Crystal; Space group; Case; Method; Result; measured
Na2BeSiO4; P21/c; -; r2SCAN; mean atomic volume 10.7 A^3/atom; Na2BeSiO4 (Pca21): volume = 10.51 Å³/atom (diffraction)
Fe2Ru4Y3; P-1; neutral point defect Vac_Fe, μ_Fe at the Fe-rich limit; r²SCAN+rVV10; E_form 1.90 eV; -
MgZn3O4; Cm; -; r2SCAN; mean atomic volume 11.8 A^3/atom; -
Au5HgSr; I-4m2; -; r2SCAN; mean atomic volume 20.9 A^3/atom; -
LiPt2; Fd-3m; (331) surface; r2SCAN; workfunction 4.55 eV; -
Cs24O24Pr7Ti; Cm; -; r²SCAN0; E_form -1.97 eV atom⁻¹; -
Lu3NbO7; C222_1; -; HSE06; calculated energy gap 4.27 eV; Lu3NbO7 (alloy, Fm-3m): band gap = 3.8 eV (absorption edge in optical transmission)
Mg11PdSr; C2/m; point defect H_i; r2SCAN; "E_bind (single H interstitial) 0.22 eV; ΔV_rel(H_i) -2.1 Å³; change in the cell's net magnetic moment due to a single hydrogen interstitial 0.00 Bohr magnetons"; -
Sr2NiGe3; P6/mmm; (20-21) surface, no spin; r2SCAN; workfunction 3.43 eV; -
Ni5O6; C2/m; -; r2SCAN; mean atomic volume 9.5 A^3/atom; -
HgPd5Sb; P4/mmm; (101) facet; r2SCAN; workfunction 4.59 eV; -
wurtzite ZnSe; P63mc; Ag on Zn's site; r²SCAN, against HSE06's band edges; "acceptor CTL w.r.t. VBM 0.69 eV; deepest defect level measured from the nearest band edge 0.69 eV"; -